Computed values

[HSE06] Cr2InB (P63/mmc) (remark: doubtful; without LO-TO splitting): highest phonon wavenumber at q = 0 (without LO–TO splitting) = 541 1/cm
[TPSS] V2MoAu (P4/mmm): computed bandgap energy = 0.00 eV
[PBEsol] Al5PAs4 (I-4): incompressibility = 75 GPa
[PBEsol] Ba3Rh6Zn2Cd (C2/m) (remark: doubtful: it relaxed to a cell whose proportions differ from the given one's by over 8%): incompressibility = 77 GPa
[PBEsol] CsNaHgSe2 (I-4m2): volume = 29.6 Å³/atom
[r2SCAN] copper aluminium disulphide (CuAlS2) (P63/mmc), ε_[11-20] = +2.4%, uniaxial: E_strain = 3.413 meV/atom, σ (uniaxial, tension positive) = 2.408 GPa
[r2SCAN] LaY3Sb2Se2 (Pm), -1% biaxial strain in the (100) plane: cell length a = 7.478 angstrom, b-axis length = 4.267 angstrom, c lattice constant = 7.391 angstrom, ρ_calc = 6.017 g/cm3, mean NN distance = 2.978 angstrom, minimum distance from Sb to its nearest neighbors = 3.021 angstrom
[PBEsol] rock-salt lithium fluoride, +1.6% isotropic strain within the (110) plane: E_strain = 1.391 meV/atom, mean in-plane stress (negative in compression) = 2.571 GPa
[AM05] Co2In3 (P-3m1): N(E) within ~0.2 eV of E_F = 0.932 states/eV per atom, spin polarization near the Fermi level = -24.03 %, maximum spin magnetic moment on a single atom = 0.355 μB
[r2SCAN] Lu4Pd3PtBi4 (P-43m): modulus of rigidity (Hill average) = 42.43 GPa, VRH-averaged elastic modulus E = 110.5 GPa, C11 = 143.6 GPa, C12 = 68.25 GPa, C44 = 45.96 GPa, Voigt-Reuss-Hill Poisson ratio ν_VRH = 0.303
[PBEsol+DMFT] CuAgCoBr4 (I-4), ε_[110] = +3%, uniaxial: largest long-lived d-shell local moment in the paramagnetic state = 2.901 μB, highest instantaneous on-site magnetic moment of the d electrons = 2.921 μB
[HSE06] elemental silicon (Si) (Ia-3), shear strain of +1.8% between the [001] and [110] directions: E_strain = 1.331 meV/atom, shearing stress (τ) = 1.338 GPa
[r2SCAN] Ti4AlN2S (P-6m2), fixed Ti4AlC2S cell: N(E) within ~0.2 eV of E_F = 0.527 states/eV per atom
[LDA] AlIn2Se2S2 (C2/m): volume = 21.1 Å³/atom
[HSE06] MgZr6Al (P4/mmm): incompressibility = 92 GPa
[HSE06] Na5LiSb2 (P4/mmm): computed bandgap energy = 1.07 eV
[LDA] Ag2Al2SSe3 (C2): computed bandgap energy = 1.16 eV
[r2SCAN] Nb2W (I4/mmm): phonon resistivity ρ_ph perpendicular to c at T = 300 K = 10.84 micro-ohm cm, phonon-induced electrical resistivity in the c direction at 300 K = 15.40 micro-ohm cm, electron-phonon coupling constant λ = 0.860, electron mean free path λ (300 K) = 5.952 nm
[PBEsol] boron nitride (BN) (F-43m): volume = 5.9 Å³/atom [lab value: volume = 5.91 Å³/atom (diffraction)]
[LDA] W4STe7 (P3m1) (remark: doubtful: it includes the strain energy of another functional's geometry): E_f = -0.14 eV per atom
[rVV10] ZrAuCl6 (P-1), -3% biaxial strain parallel to (010), zero out-of-plane strain (remark: without LO-TO splitting): highest phonon wavenumber at q = 0 (without LO–TO splitting) = 338 1/cm
[HSE06] CaFeCoP2 (I-4m2), on the lattice of BaFeCoP2: computed bandgap energy = 0.00 eV
[r2SCAN] Mg3ZnSe4 (R-3m), under an applied pressure of 2.5 GPa: lattice thermal conductivity (κ_xx + κ_yy + κ_zz)/3 at 300 K = 1.973 W/m·K, in-plane (⊥ c) lattice thermal conductivity at 300 K = 2.012 W/m·K, lattice thermal conductivity in the c direction at 300 K = 1.894 W/m·K, average lattice thermal conductivity of the isotopically pure crystal at 300 K = 1.997 W/m·K
[optB88-vdW] MnP-type PdSi (Pnma), -1% biaxial strain in the (001) plane: N(E) within ~0.2 eV of E_F = 0.285 states/eV per atom, E_strain = 1.692 meV/atom, mean in-plane stress (negative in compression) = -1.815 GPa